Simulation summary

1. CoNi3Si4 (Pm): PET-OMat-S (machine-learned potential) volume 12.0 Å³/atom
2. ordered HgS0.5Se0.5 (No. 156): Stillinger-Weber (force field) volume 26.6 Å³/atom
3. Mg3SnSe4 (No. 221): MACE-MPA-0 (machine-learned potential) volume 22.9 Å³/atom
4. Tc (No. 225): PET-OMAD-S (machine-learned potential) volume 14.1 Å³/atom; vs measured: Tc (P63/mmc): volume 14.30 Å³/atom (diffraction)
5. PtSeTe (No. 156): PET-OMAD-S (machine-learned potential) volume 22.0 Å³/atom
6. Cs3RbAu7Sn2 (No. 160): PET-OMat-S (machine-learned potential) volume 32.7 Å³/atom
7. Ru2P (No. 225): PBEsol volume 13.8 Å³/atom; vs measured: Ru2P (Pnma): volume 13.09 Å³/atom (diffraction)
8. Mg2AsBr (No. 187): PBEsol volume 25.6 Å³/atom